Computed values

At the PBE0 level, the (101) surface of SnSi2 (I41/amd) (4.0 Å film, hydrogen-capped) shows a calculated band gap of 2.64 eV.

According to DFT-PBE, the (001) surface of PdNiSi2 (P21/m) (11.8 Å film) has a calculated band gap of 0.00 eV.

According to DFT (LDA), a sheet of In3AlGa2S3Se3 has a calculated band gap of 2.10 eV.

At the DFT-r2SCAN level, the (100) surface of BaZrO3 (I4/mcm) (9.0 Å film) shows a calculated band gap of 4.08 eV. As measured, bulk BaZrO3 (perovskite, Pm-3m) has a band gap of 5.0 eV (powder, optical spectroscopy).

At the DFT-HSE06 level, RuSeTe (100) (Pmn2$_1$) (7.9 Å thick) (remark: doubtful: the step to a band edge, which was taken from another method's bands, may not hold here) shows a calculated band gap of 0.67 eV.

According to HSE06@PBE, SnSiO$_4$ (100) (I$\bar{4}$) (7.9 Å thick) has a calculated band gap of 4.84 eV.

According to DFT-r2SCAN, HgAu$_2$SiTe$_4$ (I$\bar{4}$2m) has a calculated band gap of 0.00 eV.

At the DFT-PBE level, Zn$_2$GeSiN$_4$ (Pc) shows a calculated band gap of 2.46 eV.